According to PET-MAD-S 1.6 (machine-learned potential), cassiterite (stannic oxide) (at 4.5 gigapascals) has a mean atomic volume of 11.8 Å3/atom. When SnO2 (P42/mnm) at ambient pressure is measured, the volume is 11.91 Å³/atom (diffraction).

According to SevenNet-l3i5 (machine-learned potential), cubic perovskite silver tantalate has a mean atomic volume of 12.8 Å3/atom. When AgTaO3 (R3c) is measured, the volume is 12.10 Å³/atom (diffraction).

At the PET-OMAD-S (machine-learned potential) level, CsNaCl2 (cesium sodium chloride) (R-3m) shows a mean atomic volume of 30.3 Å3/atom.

According to WC, Pb3SnO (lead tin oxide) (Pm-3m) has a mean atomic volume of 25.4 Å3/atom.